Calculations on YScInN3 in I4mm with GW (G₀W₀@PBE) yield a calculated E_g^dir of 1.456 eV. Calculations on cubic ZrO2 in No. 225 (at 3 GPa) with GW (G₀W₀@PBE) yield a calculated E_g^dir of 5.088 eV. When ZrO2 (monoclinic, P21/c) at ambient pressure is measured, the smallest direct gap is 5.3 eV (electron energy loss spectroscopy). Calculations on CaCdBr4 in P2/m (-3% uniaxial strain along [001]) with HSE06@PBE yield a calculated E_g^dir of 4.166 eV. With DFT-PBEsol, we obtain for KAgBr2 in P-3m1 (at 1 GPa) a calculated E_g^dir of 2.292 eV. With r²SCANh, we obtain for Li4TaBiV2O12 in No. 146 (+2.4% biaxial strain in the (0001) plane) a calculated E_g^dir of 2.674 eV. Calculations on SiGeO4 in No. 109 (+1% uniaxial strain along [001]) with HSE06@PBE yield a calculated E_g^dir of 4.895 eV. Calculations on a sheet of Mo2SSe3 with GFN1-xTB (tight binding) yield a calculated E_g^dir of 1.341 eV. Calculations on HfTiO4 in No. 115 with DFT-PBE yield a calculated E_g^dir of 2.376 eV. Calculations on Li2ZnTiH8 in No. 2 (-3% uniaxial strain along [001]) with DFT-PBEsol yield a calculated E_g^dir of 1.245 eV. Calculations on HfSnSSe3 in No. 156 (+3% biaxial strain in the (0001) plane) with DFT (r2SCAN) yield a calculated E_g^dir of 1.400 eV. With rev-vdW-DF2, we obtain for GeY2Sb2Te7 in No. 156 (+1.5% biaxial strain in the (0001) plane) a calculated E_g^dir of 0.522 eV. With HSE06@PBE, we obtain for Ga2Al2SiO8 in No. 8 (+1.5% biaxial strain in the (001) plane) a calculated E_g^dir of 5.120 eV.